First-principles data

WMoSe4 (P-6m2) / HSE03 (remark: doubtful: the step to a band edge, which was taken from another method's bands, may not hold here) / calculated largest energy gap near the Fermi level: 1.220 eV / calculated HOMO-LUMO gap: 1.220 eV; vs expt.: Mo0.5W0.5Se2 (monolayer, P63/mmc): optical gap = 1.65 eV (monolayer, 12 K, photoluminescence)
monoclinic PbZnS2 (Cm, #8), (0 1 0) face, 3.7 Å thick layer / GGA-PBE / ionization potential: 5.4 eV
orthorhombic Ca2PbO4 (Pbam, #55) / GGA-PBEsol / ΔHf: -2.3 eV/atom
AlGaZnO4 (Imma) / MACE-MPA-0 (machine-learned potential) / mean atomic volume: 10 Å3/atom
Co3Cu2 (P-3m1) / GGA-PBEsol / electronic DOS in a window of about ±0.4 eV centered on the Fermi energy: 0.760 states/eV per atom / spin polarization near EF: -42.62 % / maximum atom-resolved spin moment: 1.564 μB
SnPb2GeSe4 (P4/mmm) / r²SCAN (remark: doubtful: the cell and its end members may not have kept one structure) / ΔE_mix vs. Pm-3m SnPb3Se4 and Pm-3m SnGe3Se4: 36.34 meV/atom
BiSbSeTe2 (R3m), sheet, 1 layer / HSE / calculated band gap: 1.1 eV
rhombohedral ZnSiS3 (R3m, #160), 2D sheet, 3-layer-thick film / PBE+D3(BJ) / electronic DOS in a window of about ±0.2 eV centered on the Fermi energy: 0.240 states/eV per atom
tetragonal CuZn2GaS4 (I-42m, #121), Si-on-Ga substitution, on 1 of 4 sublattice sites / GGA-PBEsol / a-axis length: 5.336 Å / c: 10.57 Å / average nearest-neighbor distance at the 4-coordinate dopant site: 2.293 Å / per-atom volume change ΔV/V0: 0.360 %
rhombohedral PdPtTe2 (R3m, #160), (11-20) face, 8.0 Å thick layer / GGA-PBEsol / electronic DOS in a window of about ±0.2 eV centered on the Fermi energy: 0.689 states/eV per atom
trigonal SnO2 (P3121, #152), (0001) face, 10.4 Å thick layer / GGA-PBE / calculated band gap: 1.7 eV; vs expt.: bulk SnO2 (rutile, P42/mnm): band gap = 3.6 eV (single crystal)
CdZrNi2In (Cmmm) / DFT-LDA / ΔHf: -0.2 eV/atom